Calculated properties

crystal & symmetry & functional & P-wave velocity [km s⁻¹] & shear wave velocity [km s⁻¹] & Debye temperature [K] & measured \\
\hline
orthorhombic Ba2BiFeS5 & Pnma & r²SCAN+D3 & 3.59 & 2.06 & 225 & - \\
hexagonal YCo3B2 & P6/mmm & BEEF-vdW & 7.12 & 4.13 & 612 & Debye temperature 573 K (calorimetric, specific heat) \\
cubic CaF2 (calcium fluoride) & Fm-3m & r²SCAN+D4 & 6.82 & 3.72 & 517 & longitudinal speed of sound 6.68 km/s (fluorite), transverse speed of sound 3.68 km/s (273.1 K, Hill average of single-crystal constants), Debye temperature 474 K (representative value) \\
CeB6 & Pm-3m & GGA-PBEsol & 8.28 & 4.94 & 731 & Debye temperature 381 K (298 K, from elastic constants, derived from measured elastic constants) \\
rock-salt AgBr & Fm-3m & AM05 & 2.97 & 1.20 & 141 & longitudinal speed of sound 2.9 km/s, Debye temperature 144 K (298 K, calorimetric, room temperature fit) \\
PbF2 & Fm-3m & RPBE & 3.42 & 1.69 & 212 & longitudinal speed of sound 3.407 km/s (fluorite, 298 K, Hill average of single-crystal elastic constants, resonance), transverse speed of sound 1.7 km/s (fluorite, single crystal, 298 K, Hill average of single-crystal constants, resonance), Debye temperature 218 K (β) \\
hexagonal BaSn5 & P6/mmm & optB88-vdW & 2.94 & 1.51 & 157 & Debye temperature 182 K (roughly, from the low-temperature heat capacity, on a single crystal) \\
tephroite (manganese(II) orthosilicate) & - & BLYP & 5.94 & 2.49 & 348 & longitudinal speed of sound 6.988 km/s (olivine, single crystal, 298 K, Hill average of single-crystal constants, resonance), transverse speed of sound 3.634 km/s (300 K, isotropic average, from elastic constants), Debye temperature 533 K (single crystal, from elastic constants, mean sound speed from measured single-crystal elastic constants) \\
A15 Nb3Sn & Pm-3n & BEEF-vdW & 4.85 & 1.91 & 242 & Debye temperature 234 K (A15) \\
chalcopyrite zinc tin arsenide & I-42d & revPBE & 4.15 & 2.40 & 262 & transverse speed of sound 2.49 km/s, Debye temperature 271 K (chalcopyrite, calorimetric, 0 K value, low-temperature specific heat) \\
Co3Sn2S2 & R-3m & optB88-vdW & 4.95 & 2.77 & 364 & - \\
PdIn & Pm-3m & BLYP & 3.33 & 1.29 & 161 & - \\